Calculated properties

With GGA-PBEsol, we obtain for ordered Sc0.25Ga0.25Al0.5N in Cmmm, #65 (at a pressure of 12 GPa) a volume of 9.0 Å³ per atom.
In the lab, Ge2N2O (Cmc21) shows a volume of 13.68 Å³/atom (diffraction). Calculations on Ge2N2O in Cmc21 with OFR2 yield a volume of 13.8 Å³ per atom.
Calculations on Pb2CdI6 in P-31m with CHGNet 0.3.0+D3(BJ) (machine-learned potential) yield a volume of 39.8 Å³ per atom.
With PET-OMat-S+D3(BJ) (machine-learned potential), we obtain for B3 MgSe (under biaxial strain of -1.6% in the (001) plane) a volume of 25.6 Å³ per atom.
Calculations on ordered Si2.5Ge0.5C2 in I-4m2, #119 with AM05 yield a volume of 12.1 Å³ per atom.
Calculations on ScCu4Sn in F-43m with optB88-vdW yield a volume of 15.1 Å³ per atom.
With DFT-LDA, we obtain for KAlS2 in Ama2, #40 a volume of 26.7 Å³ per atom.
Calculations on Ba3Sr3As2PBr3 in Cm, #8 with GGA-PBEsol yield a volume of 34.1 Å³ per atom.
With GGA-PBEsol, we obtain for Ba2LuPO6 in Fm-3m, #225 a volume of 12.4 Å³ per atom.
Calculations on VGeO4 in I-4, #82 (ε_[001] = -3%, uniaxial) with HSE06 hybrid DFT yield a volume of 18.3 Å³ per atom.
With PET-OMAD-S (machine-learned potential), we obtain for NaCdP in P4/nmm a volume of 21.7 Å³ per atom.
With GGA-PBEsol, we obtain for MgZnTe2 in P-4m2 (+0.5% biaxial strain in the (100) plane) a volume of 30.7 Å³ per atom.